DFT results

formula; space group; case; experiment; method; remark; result
AlTi₂N MAX phase; -; -; -; B3LYP; -; "C33 295 GPa; C44 124 GPa; C66 126 GPa"
VNaSi₂O₆; C2/c; -; -; r2SCAN; -; "C44 69.5 GPa; C66 99.2 GPa"
tetragonal CsO2; I4/mmm; -; -; RPBE; -; spin moment of oxygen 0.32 Bohr magnetons
h-holmium manganite; -; -; -; r2SCAN+D3; 4f moments left out; net spin moment 0.27 μB/atom
CdSmCsSe₃; Cmcm; lattice parameters and atomic positions from r2SCAN+rVV10; band gap = 2.47 eV (single crystal, (010) face); G0W0@HSE06; 4f levels left out; calculated smallest direct band-gap energy Eg,dir 3.81 eV
marcasite-type RuP2; Pnnm; on the r2SCAN structure; optical gap = 1.0 eV (298 K, approximate, sintered sample, diffuse reflectance); HISS; -; calculated bandgap 1.33 eV
alpha-strontium metatantalate; -; -; volume = 13.12 Å³/atom (diffraction); BLYP; -; atomic volume 13.9 Å³ per atom
CuYb₂BaO₅; Pnma; -; -; revPBE+D3; -; net spin moment 0.11 μB/atom
Sr2Nb2O7; Cmc21; -; -; r2SCAN0; -; electronic contribution to the dielectric constant 3.89
Fe₂BP₃O₁₂; P6₃/m; -; -; r2SCAN+rVV10; -; spin moment of iron 3.92 Bohr magnetons
1T-tin(IV) selenide; -; -; band gap = 1.0 eV (n-type); rVV10; -; calculated bandgap 0.13 eV
Ag2WO4; Pnn2; -; optical gap = 3.22 eV (at an unstated temperature, on a commercial sample); B3LYP; -; calculated smallest direct band-gap energy Eg,dir 3.58 eV
Fe2P-type Pt2Ge; P-62m; -; -; PBEsol; -; E_form -0.37 eV/atom
Cs2KMnF6; Fm-3m; -; -; vdW-DF3-opt2; -; spin moment of manganese 3.16 Bohr magnetons
ZnEuGeS₄; Fddd; -; -; PBE; -; spin moment of europium 6.72 Bohr magnetons
monazite samarium orthophosphate; -; -; b = 6.89 Å (powder X-ray diffraction, on the paper's own axes); BLYP; -; "lattice parameter a 6.480 angstrom; lattice constant b 7.030 angstrom; unit cell dimension c 8.190 angstrom; angle β between lattice vectors a and c 125.71 degrees"
delafossite CrPdO₂; -; -; -; HSE06+D3; -; E_form -1.63 eV/atom
rocksalt rubidium iodide; -; -; RbI (Fm-3m): highest zone-centre phonon = 76 cm⁻¹ (film, far-infrared transmission); MS2; without LO-TO splitting; ω_max(Γ) 72 cm-1
LBO (LBO); -; -; volume = 9.11 Å³/atom (198 K, diffraction); revPBE; it relaxed far from the starting structure; atomic volume 10.0 Å³ per atom
α-magnesium metal; -; -; volume = 23.24 Å³/atom (diffraction); revPBE+D3; -; atomic volume 21.2 Å³ per atom
rhombohedral antimony(III) iodide; -; -; formation enthalpy = -100 kJ/mol (at 298 K); r2SCAN0; -; E_form -0.40 eV/atom
InBa₃S₄Cl; I4/mcm; lattice parameters and atomic positions from r2SCAN+rVV10; -; LC-ωPBE; -; calculated smallest direct band-gap energy Eg,dir 9.10 eV
rocksalt vanadium(II) oxide; -; -; formation enthalpy = -431 kJ/mol, or -2.23 eV/atom (298 K); PET-OMATPES (a learned potential that was trained on r2SCAN), at its own relaxed structure and not DFT's; -; E_form -2.01 eV/atom
tetragonal thallium indium selenide; I4/mcm; -; volume = 27.90 Å³/atom (diffraction); BLYP; -; atomic volume 33.4 Å³ per atom